Computed values

When TaMo5 [Cmmm] (+1% biaxial strain in the (001) plane) is calculated with EAM (force field), the volume is 16 Å³/atom. We ran SevenNet-l3i5+D3(BJ) (machine-learned potential) on A-gadolinium sesquioxide and found that its volume is 14 Å³/atom. In experiments on Gd2O3 (Ia-3), the volume is 15.80 Å³/atom (293 K, diffraction). When HfW2TiSi4 [Pm] (-0.5% biaxial strain in the (001) plane) is calculated with DFT-PBEsol, the volume is 15 Å³/atom. When GaInPAs [R3m] is calculated with PET-OMAD-S (machine-learned potential), the volume is 24 Å³/atom.